First-principles data

ReMgSrBaO<sub>6</sub> (F-43m, #216), +0.75% uniaxial strain along [001] | PBE | volume 13.2 Å³ per atom
NiPd<sub>3</sub>Ge<sub>2</sub>Si<sub>2</sub> (Pm, #6), +2% biaxial strain in the (001) plane | TPSS | volume 15.0 Å³ per atom
AlRuBi<sub>2</sub>O<sub>6</sub> (R-3, #148) | PBEsol | volume 11.5 Å³ per atom
Ti<sub>2</sub>CaSrO<sub>6</sub> (Cmcm, #63), -1.5% biaxial strain in the (010) plane | rigid-ion Morse (force field) | volume 11.5 Å³ per atom
Mo<sub>3</sub>W<sub>4</sub>Ta (Cmmm, #65), +1% uniaxial strain along [010] | PET-OMat-S (machine-learned potential) | volume 16.3 Å³ per atom
fcc Co | PBE | volume 10.9 Å³ per atom [measured: volume = 11.17 Å³/atom (diffraction)]
MgInAlO4 (R3m), at 2 GPa | PBEsol | volume 11.0 Å³ per atom
chalcopyrite GaCuTe<sub>2</sub>, -1.6% biaxial strain in the (001) plane | PBE | volume 27.8 Å³ per atom
Al<sub>4</sub>P<sub>2</sub>AsSb (R3m, #160) | SevenNet-l3i5 (machine-learned potential) | volume 23.5 Å³ per atom
AlAgTa<sub>6</sub> (Pm-3, #200), -0.75% biaxial strain in the (001) plane | LDA | volume 16.6 Å³ per atom
Hg4S3Te (Cm) | PET-MAD-S 1.6 (machine-learned potential) | volume 28.3 Å³ per atom
Zn<sub>2</sub>SeTe (P3m1, #156), at 4 GPa | PBEsol | volume 23.6 Å³ per atom
GaAlHf<sub>4</sub> (P4/mcc, #124) | PET-MAD-S 1.6 (machine-learned potential) | volume 19.9 Å³ per atom
Co<sub>2</sub>PdFe (I4/mmm, #139), +1.2% biaxial strain in the (001) plane | r2SCAN | volume 12.4 Å³ per atom
CoPdO<sub>2</sub> delafossite, +2% biaxial strain in the (0001) plane | LAK | volume 11.2 Å³ per atom
face-centered cubic Ag | RPBE | volume 18.7 Å³ per atom [measured: volume = 16.87 Å³/atom (diffraction)]
spinel Ga<sub>2</sub>MnO<sub>4</sub> | PBE | volume 11.1 Å³ per atom
Co<sub>8</sub>Nb<sub>2</sub>TaTi (R3m, #160) | PBEsol | volume 12.1 Å³ per atom
CrAsO4 (Cmcm) | SevenNet-0 (machine-learned potential) (remark: not the ground state) | volume 11.9 Å³ per atom
WV<sub>2</sub>RuO<sub>10</sub> (Pmn2<sub>1</sub>, #31), +3% biaxial strain in the (001) plane | r2SCAN | volume 15.7 Å³ per atom
Mo<sub>10</sub>Ge<sub>3</sub>Si<sub>3</sub> (Fmm2, #42), -1.2% uniaxial strain along [100] | PBE | volume 14.8 Å³ per atom
ScLa (P4/mmm, #123), -1% biaxial strain in the (001) plane | optB88-vdW | volume 30.3 Å³ per atom
CoTi (Pm-3m, #221), -4.5% biaxial strain in the (001) plane | MEAM (force field) | volume 12.2 Å³ per atom
ZnMg<sub>5</sub>O<sub>6</sub> (P31m, #157), at 20 GPa | rigid-ion Morse (force field) | volume 10.0 Å³ per atom